SrCu2Ga (R-3m, no. 166), uniaxial strain ε = -1% along [0001]
functional: PBEsol
D(E) averaged from about 0.2 eV below to about 0.2 eV above EF: 0.487 states/eV per atom
mean Fermi speed: 6.120 10⁵ m/s
strain energy per atom: 0.634 meV atom⁻¹
uniaxial normal stress (compression negative): -0.904 GPa

Au4In7Sb (Amm2, no. 38)
functional: PBE
D(E) averaged from about 0.4 eV below to about 0.4 eV above EF: 0.323 states/eV per atom

In4Ga4P5As3 (P1, no. 1)
functional: PET-MAD-S 1.6 (machine-learned potential)
modulus of rigidity (Hill average): 36.52 GPa
VRH Young's modulus: 92.56 GPa
energy relative to the Cm ordering with 50% unlike pairs: -2.411 meV atom⁻¹
Poisson's ratio (Voigt–Reuss–Hill average): 0.267
hardness (Vickers, empirical estimate): 5.514 GPa
polycrystalline longitudinal sound velocity: 4.861 km s⁻¹

tetragonal chalcocite (Cu2S)
functional: LDA
volume per atom: 13.8 Å³ per atom
experimental value: volume 15.02 Å³/atom (diffraction)

In4AlPAs4 (Cm)
functional: PBEsol
volume per atom: 26.4 Å³ per atom

ordered WS0.25Se1.75 (P3m1, no. 156), uniaxial strain ε = -3% along [11-20]
functional: PBE+D3(BJ)
strain averaged over the two transverse directions: 0.478 %

CsKGe2Br6 (Pm, no. 6), constrained to the CsRbGe2Br6 lattice
functional: PBEsol
CBM effective mass: 0.55 m0

CsCaH3 (Pm-3m, no. 221)
functional: PBEsol
volume per atom: 18.7 Å³ per atom

ordered AlAs0.75Sb0.25 (Cm, no. 8), (010) biaxial strain, ε∥ = +1%, ε⊥ = 0
functional: PBE
directionally averaged hole effective mass (harmonic mean): 0.200 m0
strain energy per atom: 2.247 meV atom⁻¹
mean in-plane stress σ∥ (positive = tensile): 1.448 GPa

NaTl-type LiCd
functional: PBEsol
elastic tensor component C44: 37.77 GPa
Poisson's ratio (Voigt–Reuss–Hill average): 0.307

Ti4MoC5 (R-3m, no. 166), uniaxial strain ε = +1.5% along [0001]
functional: rev-vdW-DF2
D(E) averaged from about 0.2 eV below to about 0.2 eV above EF: 0.243 states/eV per atom

MgZnSiGeO6 (R3)
functional: PBE
computed band-gap energy: 3.37 eV